Calculated properties

| compound | symmetry | case | theory | remark | theoretical bandgap [eV] | experimental value |
|---|---|---|---|---|---|---|
| InVP2Br2 | P-6m2 | - | PBE+D3(BJ) | - | 0.00 | - |
| HfSSe | P3m1 | - | GW (G₀W₀@PBE) | - | 1.24 | - |
| Ge2Sb2STe4 | R3m | - | vdW-DF-C09 | - | 0.32 | - |
| ordered Sn0.1Si0.4Ge0.5 | R3m | biaxially strained by -2% in the (0001) plane | DFT-LDA | - | 0.00 | - |
| ZrSe2 | - | sheet | GGA-PBEsol | - | 0.33 | - |
| silver tellurite | C2/m | -2% axial strain in the [100] direction | GGA-PBEsol | - | 0.98 | - |
| LiNbO3-type lithium tantalate | - | - | GGA-PBE | - | 3.90 | band gap = 4.5 eV (UV absorption edge) |
| rock-salt RbBr | Fm-3m | - | HSE06@PBE | - | 5.38 | band gap = 7.2 eV (rock salt, mostly low-temperature values) |
| 2H-aluminum nitride | - | biaxially strained by +0.75% in the (0001) plane | HSE06@PBE | - | 5.44 | unstrained AlN (adamantine, P63mc): band gap = 6.2 eV (300 K) |
| scandium niobate | P-4m2 | at 4 GPa | GW (G₀W₀@PBE) | - | 3.00 | ScNbO4 (monoclinic wolframite-type, P2/c) at ambient pressure: band gap = 4.8 eV (powder, UV-vis diffuse reflectance) |
| ScTaO4 | Cmmm | - | DFT-LDA | - | 2.59 | - |
| tantalum pentoxide | Pmm2 | biaxially strained by -1% in the (001) plane | RPBE | - | 1.98 | unstrained Ta2O5 (phase not stated): band gap = 4.2 eV (300 K) |
| PbSrHf2O6 | Fm-3m | - | LDA+U | - | 3.14 | - |
| wolframite-type zinc tungstate | - | +2% equibiaxial strain in (100), other strain components zero | GGA-PBEsol | - | 2.74 | - |
| Li2MnF5 | C2/c | - | PBEsol+U | not the ground state | 1.94 | - |
| Pb2ZrTiO6 | Fm-3m | - | PBE0 | - | 4.53 | - |